Calculated properties

Formula; Space group; System; experiment; Theory; Average volume per atom [Å^3/atom]
In2SnTeO8; Cmmm; -; -; DFT (PBEsol); 12.5
Cu3Au-type CdPt3; -; (001) plane strained biaxially by -0.8%; -; r2SCAN+SOC; 15.9
PbSnGe4S2Te4; Cm, no. 8; (001) plane strained biaxially by +3%; -; PET-OMAD-S (machine-learned potential); 26.5
Sc2SrS4; I422, no. 97; -; Sc2SrS4 (Pnma): volume = 21.44 Å³/atom (diffraction); rev-vdW-DF2; 25.6
Al4Ga3As7; I-4m2, no. 119; -; -; LC-ωPBE; 21.9
SnNaS2; R-3m, no. 166; -; -; HSE06 hybrid DFT; 22.0
GaIrRuMg; F-43m, no. 216; -; -; PET-OMat-S (machine-learned potential); 14.4
ZnPbCdMgSe4; I-4, no. 82; -1% [110] uniaxial strain; -; r2SCAN meta-GGA; 28.7
ordered Cd0.5Zn0.5S; P-4m2, no. 115; at 1 GPa; -; PET-OMat-S (machine-learned potential); 22.7
Nb5Ti; Cmmm, no. 65; at 5 GPa; -; SevenNet-l3i5 (machine-learned potential); 17.5
AgSbS; C2/m, no. 12; at 4.5 GPa; -; DFT (PBEsol); 20.8
Ge5SSe3Te; R3m, no. 160; (0001) plane strained biaxially by +0.5%; -; HSEsol; 22.6